Computed values

1. orthorhombic CaGd₃Se₄ [Cmmm]: PBEsol (remark: not the ground state) crystal density 7.128 g/cm³, nearest-neighbor distance averaged over all atoms 2.886 Å, cell parameter a 8.192 Å, cell parameter along the b axis 11.56 Å, unit-cell parameter c 4.073 Å, average distance from the Gd site to its 6 nearest neighbors 2.890 Å
2. tetragonal Co₅Ni₃ [I4̄m2]: HSE06 DOS near E_F (about ±0.2 eV) 0.339 states/eV per atom, spin polarization around the Fermi energy -45.55 %, largest on-site spin moment 2.074 μ_B
3. cubic H₈N₂ClF [F4̄3m], external pressure of 2.5 GPa: HSE06 (remark: doubtful: two programs disagree under PBEsol) harmonic average of the effective mass of holes over crystal directions 1.695 mₑ
4. α-cristobalite GeO2 [P41212], -0.8% uniaxial strain along [110]: B3PW91 computed direct gap E_g,dir 5.575 eV [observed: unstrained GeO2 (rutile, P42/mnm): band gap 4.68 eV (10 K, optical absorption)]
5. tetragonal TaCo₃Al₂ [P4/mmm]: MACE-MPA-0 (machine-learned potential) stiffness matrix element C44 93.78 GPa, Poisson's ratio (Voigt–Reuss–Hill average) 0.304, longitudinal wave speed c_L in a polycrystal 5.876 km s⁻¹, v_t (polycrystal) 3.118 km s⁻¹, θ_D from the mean sound velocity 446.6 K
6. orthorhombic Hf₂ZrGeO₈ [Cmmm]: SevenNet-l3i5 (machine-learned potential) ΔE_f -2.95 eV per atom
7. Rb4Ta3NbO12 [Im-3m]: r2SCAN CBM effective mass 0.43 mₑ
8. rutile TiO2 [P42/mnm]: LDA computed bandgap energy 1.85 eV [observed: band gap 3.05 eV (rutile)]
9. ScGaTa2O8 [Cm]: r2SCAN CBM effective mass 1.10 mₑ
10. orthorhombic MgZn₃S₂Se₂ [Pmm2], in the unit cell of CdZn₃S₂Se₂: HSE12s bulk elastic modulus 58 GPa
11. triclinic C₈H₂₈F₆N₂O₄V₂ [P1̄]: optB88-vdW mean atomic volume 8.6 Å³ per atom
12. Ti2SnSe6 [P-31m], at 2 GPa: rev-vdW-DF2 mean atomic volume 22.1 Å³ per atom